First-principles data

PBEsol run on Hg2Nb2O7 [Fd-3m], -0.5% biaxial strain in the (001) plane finished: crystal density = 8.172 g/cm3, average nearest-neighbor distance = 2.046 angstrom, shortest center-to-vertex distance in the Nb coordination polyhedron = 1.962 angstrom, largest Nb–ligand distance in the first coordination shell = 1.970 angstrom, out-of-plane strain normal to (001) = 0.471 %
PBEsol run on IrRhNiAl₃ [P4mm, #99] finished: crystal density = 9.414 g/cm3, average nearest-neighbor distance = 2.536 angstrom, lattice parameter a = 2.956 angstrom, unit-cell edge length c = 8.777 angstrom, average distance from the Rh site to its 14 nearest neighbors = 2.734 angstrom
LDA run on ordered CuS₀.₈₇₅Se₀.₁₂₅ [P3m1, #156] finished: crystal density = 5.039 g/cm3, average nearest-neighbor distance = 2.202 angstrom, lattice parameter a = 3.587 angstrom, unit-cell edge length c = 24.00 angstrom, average distance from the Cu site to its 4 nearest neighbors = 2.216 angstrom
PBEsol run on MnAs [P63/mmc] finished: crystal density = 7.238 g/cm3, average nearest-neighbor distance = 2.465 angstrom, lattice parameter a = 3.582 angstrom, unit-cell edge length c = 5.362 angstrom, average distance from the Mn site to its 8 nearest neighbors = 2.519 angstrom [expt.: density 6.18 g/cm³, a = 3.71, c = 5.691 Å (NiAs type, 293 K)]
PBEsol run on gahnite (ZnAl₂O₄) finished: crystal density = 4.587 g/cm3, average nearest-neighbor distance = 1.922 angstrom, lattice parameter a = 8.098 angstrom, average distance from the Al site to its 6 nearest neighbors = 1.917 angstrom [expt.: density 4.58 g/cm³ (293 K), a = 8.085 Å (diffraction)]
rev-vdW-DF2 run on SnMgO₂ [P4/nmm, #129] finished: crystal density = 4.889 g/cm3, average nearest-neighbor distance = 2.065 angstrom, lattice parameter a = 3.889 angstrom, unit-cell edge length c = 7.859 angstrom, average distance from the Mg site to its 4 nearest neighbors = 2.001 angstrom
rev-vdW-DF2 run on MgGe₂O₃ [P4mm, #99] finished: crystal density = 3.954 g/cm3, average nearest-neighbor distance = 2.024 angstrom, lattice parameter a = 3.732 angstrom, unit-cell edge length c = 13.12 angstrom, average distance from the Ge site to its 4 nearest neighbors = 2.104 angstrom
PBEsol run on NbMo₃N₄ [P-3m1, #164] finished: crystal density = 9.104 g/cm3, average nearest-neighbor distance = 2.166 angstrom, lattice parameter a = 2.847 angstrom, unit-cell edge length c = 11.35 angstrom, average distance from the Nb site to its 6 nearest neighbors = 2.202 angstrom